Simulation summary

Mo3Te3Tl (space group P6_3/m), (10-10)-plane biaxial strain: -1%
functional: GGA-PBEsol
computed band gap: 0.0 eV

SnSi6Ge7 (space group C2)
functional: GGA-PBEsol
atomic volume: 22 Å³/atom

FeTi (space group Pm-3m), under 8 GPa pressure
functional: PW91
⟨vF⟩: 4.347 10⁵ m/s
Drude plasma energy ħω_p averaged over directions: 3.926 eV
orientation-averaged ρλ product: 18.22 10⁻¹⁶ Ω m²

wurtzite Si0.5Ge0.5
functional: PW91
remark: doubtful: it includes the strain energy of another functional's geometry
enthalpy of formation: 0.0 eV per atom

C4Ti3V5 (space group P3m1)
functional: GGA-PBE
DOS near EF (about ±0.4 eV): 0.817 states/eV per atom
DOS spin polarization near EF: 1.19 %
maximum spin magnetic moment on a single atom: 0.730 μB

LiS2Sb (space group R-3m)
functional: GGA-PBEsol
enthalpy of formation: -0.7 eV per atom

BNi3 (space group Pnma), +1.2% axial strain in the [010] direction
functional: SCAN
DOS near EF (about ±0.4 eV): 0.842 states/eV per atom

Co2GeLaSi (space group I4mm), (110)-plane biaxial strain: -2.25%
functional: GGA-PBEsol
atomic volume: 16 Å³/atom

Pt2Zn3 (space group P63/mmc)
functional: PET-OMat-S (machine-learned potential)
elastic modulus C44: 32.59 GPa
Poisson's ratio (Voigt–Reuss–Hill average): 0.418
polycrystalline P-wave velocity: 3.441 km/s
transverse acoustic velocity vT in polycrystalline form: 1.290 km/s
elastic Debye temperature θD: 167.3 K

MoTe2, sheet
functional: HSE
computed min. direct gap: 1.571 eV

MoPt (space group P-6m2), (0001)-plane biaxial strain: -1%
functional: MEAM (force field)
lowest q = 0 optical phonon frequency ν_opt (minus sign if imaginary): 89.13 cm⁻¹

CaHfPd4P4 (space group C2/m)
functional: MACE-MPA-0 (machine-learned potential)
atomic volume: 16 Å³/atom

ScBiAl2O6 (space group P-3m1)
functional: GGA-PBEsol
atomic volume: 11 Å³/atom

hexagonal diamond Sn
functional: LDA
atomic volume: 34 Å³/atom
measured: Sn (I41/amd): volume = 27.05 Å³/atom (diffraction)

zincblende BP
functional: GGA-PBE
remark: without LO-TO splitting
highest optical phonon frequency at Γ: 800 cm⁻¹
measured: highest zone-centre phonon = 794 cm⁻¹ (zinc blende, 300 K, Raman scattering)

HgZn4S5 (space group I-4m2)
functional: GGA-PBE
atomic volume: 21 Å³/atom